Computed values

cubic TiAl₃ was studied in PET-MAD-S 1.6 (machine-learned potential) (remark: without LO-TO splitting), where its highest-frequency Γ mode without LO–TO splitting equals 363 cm^-1.

rutile TiO₂ was studied in DFT (PBE) (remark: without LO-TO splitting), where its highest-frequency Γ mode without LO–TO splitting equals 769 cm^-1. Measurements on it find a highest zone-centre phonon of 826 cm⁻¹ (rutile, single crystal, B2g mode).

Within DFT-LDA, cubic K₃Sb (space group Fm-3m, no. 225) (under 3 GPa) (remark: without LO-TO splitting) is found to have a highest-frequency Γ mode without LO–TO splitting of 143 cm^-1.

TiNb5N6 (space group R32) was studied in PET-MAD-S 1.6 (machine-learned potential) (remark: without LO-TO splitting), where its highest-frequency Γ mode without LO–TO splitting equals 685 cm^-1.

BaSr₂MgGe₂O₈ (space group P-3m1, no. 164) was studied in SevenNet-0+D3(BJ) (machine-learned potential) (remark: without LO-TO splitting), where its highest-frequency Γ mode without LO–TO splitting equals 805 cm^-1.

SiGe (space group Ama2, no. 40) (uniaxial strain ∥ [100]: +0.8%) was studied in PET-MAD-S 1.6 (machine-learned potential) (remark: without LO-TO splitting), where its highest-frequency Γ mode without LO–TO splitting equals 470 cm^-1. As measured, Si0.5Ge0.5 (diamond-type random alloy, Fd-3m) has a highest zone-centre phonon of 490 cm⁻¹ (film, 300 K, Raman scattering).

Pt₃Hg₃Mg₂ (space group Pm, no. 6) was studied in PET-OMat-S (machine-learned potential) (remark: without LO-TO splitting), where its highest-frequency Γ mode without LO–TO splitting equals 298 cm^-1.

RhNi₂ (space group P-3m1, no. 164) was studied in DFT (PBEsol) (remark: without LO-TO splitting), where its highest-frequency Γ mode without LO–TO splitting equals 282 cm^-1.

cubic Ag₂O was studied in DFT (PBEsol) (remark: without LO-TO splitting), where its highest-frequency Γ mode without LO–TO splitting equals 566 cm^-1. When it is measured, the highest zone-centre phonon is 540 cm⁻¹ (powder, 300 K, far-infrared absorption).

Within PET-OMat-S (machine-learned potential), In₂PSb (space group P3m1, no. 156) (remark: without LO-TO splitting) is found to have a highest-frequency Γ mode without LO–TO splitting of 274 cm^-1.

Ge₂SnC₃ (space group P3m1, no. 156) was studied in MACE-MPA-0 (machine-learned potential) (remark: without LO-TO splitting), where its highest-frequency Γ mode without LO–TO splitting equals 868 cm^-1.

Within BLYP, In2VCS (space group P-6m2) (remark: without LO-TO splitting) is found to have a highest-frequency Γ mode without LO–TO splitting of 403 cm^-1.